DFT-PBEsol gives V₂FeSi [Fm3̄m] (remark: not the ground state) a net magnetic moment μ of 0.39 μB/atom.

PET-OMat-S (machine-learned potential) gives TaVMoC₂ [R3m] a frequency of the lowest Γ-point optical mode (negative values denote imaginary frequencies) of 100.3 cm⁻¹.

GFN1-xTB (tight binding) predicts that a 2D sheet of ordered Mo₀.₂₅W₀.₇₅Se₂ has a calculated minimum direct band gap of 1.831 eV.

DFT-PBEsol gives TaNbO4 [Pmmm] (+2.4% uniaxial strain along [010], other dimensions held) (remark: doubtful) a strain energy per atom of 10.76 meV per atom.

SevenNet-0 (machine-learned potential) gives TaSi₂CGe₂ [P3m1] (at 12 GPa) a volume per atom of 14.2 Å3/atom.

PBE0 gives ordered Hg₀.₅Mg₀.₅Se [P3m1] a calculated VBM–CBM gap of 1.85 eV.

PET-OMat-S (machine-learned potential) gives CuAu-type copper indium diselenide (+2% biaxial strain in the (001) plane) (remark: without LO-TO splitting) a top zone-centre optical mode of 190 cm⁻¹. Experiment gives unstrained CuInSe2 (I-42d) a highest zone-centre phonon of 212 cm⁻¹ (unpolarised far-infrared reflectivity).

DFT-PBE predicts that zinc-blende ZnSe [F-43m] has a volume per atom of 23.6 Å3/atom. When ZnSe (F-43m) is measured, the volume is 22.76 Å³/atom (diffraction).

DFT-PBEsol gives ScInAlN3 [Cm] (Cm order with 29% unlike pairs) a reciprocal of the direction-averaged inverse hole effective mass of 0.621 m₀.

DFT (r2SCAN) predicts that SnMoS₄ [P6̄m2] (+2% biaxial strain in the (0001) plane) has a calculated VBM–CBM gap of 0.00 eV.

MACE-MPA-0+D3(BJ) (machine-learned potential) predicts that rubidium tetrachloroplatinate (Rb₂PtCl₄) [P4/mmm] (+1% uniaxial strain along [110]) has a strain energy per atom of 0.168 meV per atom and an axial stress under uniaxial loading (tensile positive) of 0.168 GPa.

MACE-MPA-0+D3(BJ) (machine-learned potential) gives AgScPt3O8 [R3m] a VRH shear modulus G of 30.37 GPa, a modulus of elasticity (Hill average) of 85.18 GPa, a second-order elastic constant C11 of 237.6 GPa, a second-order elastic constant C12 of 143.5 GPa, a second-order elastic constant C13 of 101.3 GPa and a second-order elastic constant C33 of 173.1 GPa.

DFT (r2SCAN) predicts that Re₃B [Cmcm] (+2% uniaxial strain along [100]) has a volume per atom of 12.4 Å3/atom. In the lab, unstrained Re3B (Cmcm) shows a volume of 12.21 Å³/atom (diffraction).

LAK gives ScTi₄TaGa₈ [C2/m] an electronic density of states near the Fermi level (within about 0.4 eV) of 0.593 states/eV per atom.

DFT-PBE gives VPtNi [C2/c] (+2.4% biaxial strain in the (001) plane, other dimensions held) an electronic density of states near the Fermi level (within about 0.2 eV) of 0.807 states/eV per atom.

DFT (r2SCAN) predicts that manganese(II) selenide (MnSe) [P6₃mc] (remark: not the ground state) has a net magnetic moment μ of 2.50 μB/atom.